- α-CsPbCl3: HSEsol calculated least direct gap 2.52 eV
- scheelite SrWO4: optB88-vdW calculated least direct gap 4.37 eV
- KI (space group Fm-3m): LDA calculated least direct gap 3.87 eV [observed: band gap 6.32 eV (from Wannier series limit, n=1 and 2 lines, optical exciton series)]
- zircon-type YAsO4 (space group I41/amd): B3LYP calculated least direct gap 6.22 eV
- BaZnP2O7 (space group P-1): HSE06 calculated least direct gap 6.45 eV
- spinel CdIn2O4: PBEsol calculated least direct gap 1.03 eV
- marcasite-type RuSb2 (space group Pnnm), on the r2SCAN structure: DD-RSH-CAM calculated least direct gap 0.72 eV [observed: smallest direct gap 0.79 eV (orthorhombic marcasite-type, single crystal, along c, infrared reflectivity)]
- half-Heusler HfNiSn: rev-vdW-DF2 calculated least direct gap 1.09 eV
- wurtzite CdSe (space group P63mc), lattice parameters and atomic positions from r2SCAN+rVV10: G₀W₀@r2SCAN calculated least direct gap 1.82 eV [observed: band gap 1.7 eV (hexagonal)]
- zincblende AlN: BLYP calculated least direct gap 4.14 eV [observed: AlN (F-43m): smallest direct gap 5.93 eV (film, spectroscopic ellipsometry)]
- In2Te3 (space group Imm2): HSE06 calculated least direct gap 0.98 eV [observed: In2Te3 (F-43m): smallest direct gap 1.14 eV (298 K)]
- nickel oxide NiO (space group Fm-3m), DFT+U geometry obtained with the r2SCAN functional: PBE0 calculated least direct gap 5.76 eV [observed: NiO (R-3m): band gap 3.5 eV (4 K, optical reflectivity)]
- orthorhombic CsPbBr3, lattice parameters and atomic positions from r2SCAN+rVV10: r2SCANh calculated least direct gap 2.83 eV
- RuIn3 (space group P42/mnm): HSE06 calculated least direct gap 1.08 eV
- inverse spinel MgIn2S4 (space group Imma), r²SCAN-relaxed geometry: HSE06 calculated least direct gap 1.98 eV
- red bronze KMo3O9 (space group C2/m), DFT+U geometry obtained with the r2SCAN functional: CAM-B3LYP calculated least direct gap 3.52 eV